Task: estimate the DFT-LDA result for B31 NiSi.
Answer: volume 11.6 Å³ per atom
As measured, it has a volume of 12.10 Å³/atom (diffraction).

Q: What does HSE06+D3 give for Hf$_2$SnSe$_6$ (No. 164) ((0001) in-plane biaxial strain of +0.5%)?
A: The computed smallest direct gap is 1.845 eV, the energy relative to the unstrained cell is 0.522 meV/atom and the mean in-plane stress, positive in tension is 0.686 GPa.

Task: estimate the r²SCAN+rVV10 result for 1T-MnSe2 (P-3m1) (+2.25% biaxial strain in the (0001) plane, other dimensions held).
Answer: density of states within about 0.2 eV of the Fermi level 0.263 states/eV per atom, mean Fermi velocity 4.421 10⁵ m/s, spin polarisation near the Fermi level 77.87 %, largest spin moment on one atom 3.520 μB, energy relative to the unstrained cell 8.509 meV/atom and mean in-plane stress, positive in tension 2.775 GPa
In experiments on unstrained MnSe2 (cubic, Pa-3), the ordered moment is 5 μB (for Mn, 4.2 K).

Q: What does PET-OMat-S (machine-learned potential) give for ZrNbSi$_2$ (No. 11)?
A: The bulk modulus is 160 GPa.